Simulation summary

1. orthorhombic ordered Mg0.25Zn0.75O [#38], [010] axis strained by -3%, remaining dimensions unchanged: HSE06@PBE theoretical band gap 3.03 eV [measured: Mg0.25Zn0.75O (alloy, P63mc): band gap 3.83 eV (film, optical absorption)]
2. CdZn2O3 [I-4m2]: LAK (remark: doubtful: it includes the strain energy of another functional's geometry) heat of formation -1.63 eV atom⁻¹
3. cubic SrPb3 [#221]: PBEsol (remark: without LO-TO splitting) maximum zone-center phonon frequency (no LO-TO splitting) 125 cm⁻¹
4. Sc4AlGaN6 [P4/nmm], +0.75% biaxial strain in the (100) plane: PET-OMAD-S (machine-learned potential) strain energy Es 1.707 meV per atom, average in-plane normal stress (+ tensile, − compressive) 3.508 GPa
5. Be2Ir4GaAl [R-3m], +1.6% biaxial strain in the (0001) plane: LAK mean density of states in a window of roughly ±0.2 eV centred on EF 0.222 states/eV per atom
6. orthorhombic HfTa3Si4 [#59]: SCAN (remark: doubtful: it includes the strain energy of another functional's geometry) heat of formation -0.27 eV atom⁻¹
7. trigonal Na2BaMgP2O8 [#147], (0001) in-plane biaxial strain of -2.25%, no out-of-plane cell relaxation: PBE (remark: without LO-TO splitting) maximum zone-center phonon frequency (no LO-TO splitting) 1086 cm⁻¹
8. monoclinic KLaPdO3 [#12]: PBE atomic volume 16.6 Å3/atom [measured: volume 15.97 Å³/atom (294 K, diffraction)]
9. tetragonal ordered Zr0.5Ti0.5N [#123]: MACE-MPA-0 (machine-learned potential) incompressibility 254 GPa
10. In5BN6 [P3m1]: r2SCAN theoretical density 6.533 g/cm^3, ⟨dNN⟩ 2.012 angstrom, a-axis length 3.436 angstrom, unit-cell parameter c 16.63 angstrom, ⟨d⟩ from the In site to its 4 NNs 2.137 angstrom
11. SnGe [Fm-3m]: PET-MAD-S 1.6 (machine-learned potential) atomic volume 23.9 Å3/atom
12. rhombohedral ordered In1.5Al0.5O3 [#146]: SevenNet-l3i5 (machine-learned potential) (remark: without LO-TO splitting) maximum zone-center phonon frequency (no LO-TO splitting) 614 cm⁻¹